Calculated properties

1. ordered LiCdP<sub>0.5</sub>Sb<sub>0.5</sub> (#160): AM05 lowest optical phonon at the zone centre (negative if imaginary) 50.50 cm⁻¹
2. Bi4SOSe2Cl4 (Cm, monoclinic), +4.5% axial strain in the [001] direction: LDA energy relative to the unstrained cell 4.353 meV/atom, uniaxial stress, positive in tension 1.256 GPa
3. MgHg<sub>2</sub>SSe<sub>2</sub> (#36): r2SCAN lowest optical phonon at the zone centre (negative if imaginary) 22.60 cm⁻¹, mean lattice thermal conductivity at 300 K 0.657 W/(m K), mean lattice thermal conductivity at 300 K with a single isotope of each element 0.662 W/(m K)
4. Pb2CdSnTe4 (P4mm), -0.8% biaxial strain in the (110) plane: optPBE-vdW density of states within about 0.2 eV of the Fermi level 0.117 states/eV per atom, energy relative to the unstrained cell 1.531 meV/atom, mean in-plane stress, positive in tension -0.875 GPa
5. ordered HfSSe<sub>0.5</sub>Te<sub>0.5</sub> (#156), at the lattice parameters of Ti<sub>2</sub>S<sub>2</sub>SeTe: r2SCAN+rVV10 density of states within about 0.2 eV of the Fermi level 0.247 states/eV per atom
6. Ba4Mg2AgAuSn4 (Imm2): r2SCAN energy of formation -0.6 eV per atom
7. hexagonal CdTe, at 2 GPa: GLLB-SC theoretical smallest direct gap 1.553 eV [expt.: CdTe (P63mc): band gap 1.47 eV (film, UV-Vis absorption)]
8. VGa (#63), (001)-plane biaxial strain: -1.5%: HSE06 density of states within about 0.2 eV of the Fermi level 0.203 states/eV per atom, mean Fermi velocity 4.316 10⁵ m/s
9. ordered In<sub>0.6</sub>Al<sub>0.4</sub>P<sub>0.4</sub>Sb<sub>0.6</sub> (#160), (0001)-plane biaxial strain: +1.5%: AM05 theoretical band gap 0.0 eV
10. Li2AgSO4F (P-42m): HSE03+SOC theoretical band gap 3.6 eV
11. Sc<sub>3</sub>Pd<sub>2</sub>Ni (#123), -3% uniaxial deformation along [110]: PBEsol (remark: without LO-TO splitting) top optical phonon 245 cm⁻¹
12. AgGaSe<sub>2</sub> (#31): vdW-DF3-opt2 (remark: doubtful: it includes the strain energy of another functional's geometry) energy relative to the I-42d structure 73.57 meV/atom